| compound | symmetry | system | experiment | method | remark | result |
|---|---|---|---|---|---|---|
| Ga2Al2AsP3 | Fmm2 | - | - | PBEsol | - | formation energy from the elements -0.5 eV per atom |
| C1 Cr1 N1 W1 | I-4m2 | at 6 GPa | - | PBEsol | - | V/N 9 A^3/atom |
| Mo1 S4 W1 | P-6m2 | (0001) biaxial strain, ε = -2% | - | PBE+D3(BJ) | - | V/N 17 A^3/atom |
| antifluorite Na2Te | - | ε_[111] = +2.4%, uniaxial | unstrained Na2Te (CaF2 type, Fm-3m): a = 7.32 Å; unstrained Na2Te (fluorite, Fm-3m): density = 2.93 g/cm³ (X-ray) | PBE | - | lattice parameter a 7.372 Å; mass per unit volume 2.879 g/cm^3; mean nearest-neighbour distance 3.178 Å; shortest bond length from Na to its first coordination sphere 3.178 Å; longest Na–neighbour distance in the first coordination sphere 3.236 Å; ⟨ε_⊥⟩ -0.555 % |
| hcp Pd | P63/mmc | - | - | MACE-MPA-0 (machine-learned potential) | without LO-TO splitting | highest Γ-point phonon frequency 193 cm^-1 |
| S2 W1 | P63/mmc | (0001) biaxial strain, ε = -2.4% | unstrained S2 W1 (2H, P63/mmc): band gap = 1.35 eV | PBEsol | - | theoretical band gap E_g 0.9 eV |
| CrS2 | Fd-3m | started as R-3m | - | SevenNet-l3i5 (machine-learned potential) | doubtful: it includes the strain energy of another functional's geometry | formation energy from the elements -0.5 eV per atom |
| As1 Sc1 Se2 Te1 | - | sheet, same cell size and shape as ScSbSe2Te | - | HSE06 | doubtful: the step to a band edge, which was taken from another method's bands, may not hold here | ionization potential 6.8 eV |
| wurtzite AlSb | - | - | AlSb (F-43m): band gap = 1.6 eV | HSE06 | - | theoretical band gap E_g 1.5 eV |
| α-NaAlO2 | R-3m | - | - | r²SCAN | without LO-TO splitting | highest Γ-point phonon frequency 682 cm^-1 |
| Ni2PtPd | Pmmm | - | - | PBEsol | - | density of states N(E) averaged over approximately E_F ± 0.2 eV 1.559 states/eV per atom; electron spin polarization in an energy window around E_F -65.07 %; largest local spin magnetic moment μ_spin 0.790 Bohr magnetons |
| double perovskite La2CrFeO6 | R-3 | ε_[0001] = -1%, uniaxial | - | revTPSS | not the ground state | density of states N(E) averaged over approximately E_F ± 0.2 eV 0.401 states/eV per atom; electron spin polarization in an energy window around E_F 10.06 %; largest local spin magnetic moment μ_spin 3.932 Bohr magnetons |
| Mo3 O12 W1 | Pm | (001) biaxial strain, ε = -0.5% | - | rev-vdW-DF2 | - | theoretical E_g^dir 2.164 eV |
| Hf1 S4 Ti1 | P2/m | - | - | r2SCAN+rVV10 | without LO-TO splitting | highest Γ-point phonon frequency 352 cm^-1 |
| La1 O1 | Fm-3m | - | - | PET-OMat-S (machine-learned potential) | - | V/N 17 A^3/atom |
| Al2 Ga1 H9 | P-3m1 | - | - | PBE | doubtful | density of states N(E) averaged over approximately E_F ± 0.4 eV 0.042 states/eV per atom |